orthorhombic LaScO3, +2.4% uniaxial deformation along [010]; evGW0@r²SCAN; calculated minimum vertical band gap: 7.039 eV; vs experimental value: unstrained LaScO3 (Pnma): band gap 6.0 eV (onset of optical conductivity)
LaZn2AlGe (Imm2); DFT-LDA; volume: 19 Å^3/atom
AgAlO2 (P6_3/mmc), (0001) plane strained biaxially by +2%; PBEsol+D3(BJ); calculated E_gap: 1.5 eV; vs experimental value: unstrained AgAlO2 (Pna21): band gap 2.83 eV
Ti2MoAl3 (P2/m); DFT-LDA; electronic DOS in a window of about ±0.4 eV centered on the Fermi energy: 0.638 states/eV per atom
CaMoN2 (P6_3/mmc); SevenNet-0 (machine-learned potential); lowest zone-center optical phonon frequency (negative if imaginary): 98.35 cm⁻¹
Ba2SrHf2O7 (I4/mmm); r2SCAN meta-GGA; enthalpy of formation: -3.5 eV atom⁻¹
La2Fe2Si2C (C2/m); r2SCAN meta-GGA; volume: 18 Å^3/atom
Li2BaS2 (I4/mmm); HSE06 hybrid DFT; lattice constant a: 3.954 angstrom; cell length c: 12.86 angstrom; density: 3.556 g/cm³; mean distance to the closest neighbouring atom: 2.611 angstrom
Ca4SbTe2Cl (I4/mmm); r2SCAN meta-GGA; calculated minimum vertical band gap: 1.555 eV
NbAu2 (P6/mmm), external pressure of 12 GPa; r2SCAN meta-GGA (remark: without LO-TO splitting); highest optical phonon frequency at Γ: 192 cm⁻¹
wurtsalt ZnZrN2, (0001) plane strained biaxially by -1.5%; r2SCAN meta-GGA; elastic strain energy: 8.339 meV per atom; average in-plane normal stress (+ tensile, − compressive): -7.175 GPa
SrB2O4 (Cccm); B3LYP; Θ_D (elastic): 573.4 K
TiCu2 (P6/mmm); EAM (force field); elastic modulus C44: 24.54 GPa; Poisson's ratio (Voigt–Reuss–Hill average): 0.316; polycrystalline longitudinal elastic wave velocity v_l: 4.830 km s⁻¹; polycrystalline shear wave velocity: 2.504 km s⁻¹; Θ_D (elastic): 346.0 K
In3Al2P5 (I-4m2); PET-OMat-S (machine-learned potential); elastic modulus C44: 48.47 GPa; Poisson's ratio (Voigt–Reuss–Hill average): 0.268; Vickers hardness predicted by an empirical model: 5.610 GPa; polycrystalline longitudinal elastic wave velocity v_l: 5.535 km s⁻¹; polycrystalline shear wave velocity: 3.116 km s⁻¹; Θ_D (elastic): 357.8 K
alpha-SrSiO3 (C2/c), (001) plane strained biaxially by +3.6%; DFT (PBEsol) (remark: doubtful: two programs disagree under PBEsol); elastic strain energy: 11.66 meV per atom
HfPt2B2 (I4/mmm); DFT (PBEsol); enthalpy of formation: -0.6 eV atom⁻¹
Cs2Cd2SPo2 (C2/m), +2% uniaxial strain along [001]; DFT (PBEsol); volume: 38 Å^3/atom
Na2ClI (I-42d); r²SCAN+D3(BJ); electron effective mass: 0.40 mₑ
AgZn2I5 (P1); DD-PBE0; calculated E_gap: 4.1 eV
Y4ZrCu (P4/mmm); SevenNet-l3i5 (machine-learned potential); B_0: 56 GPa
ScInN2 (R3m); r2SCAN meta-GGA; volume: 15 Å^3/atom
Ag3Te2 (P-3m1); DFT-LDA; volume: 23 Å^3/atom
La2MgZnN (P4/mmm), external pressure of 1.5 GPa; DFT-LDA (remark: without LO-TO splitting); highest optical phonon frequency at Γ: 588 cm⁻¹
NbReSeTe3 (P3m1); rVV10; enthalpy of formation: -0.2 eV atom⁻¹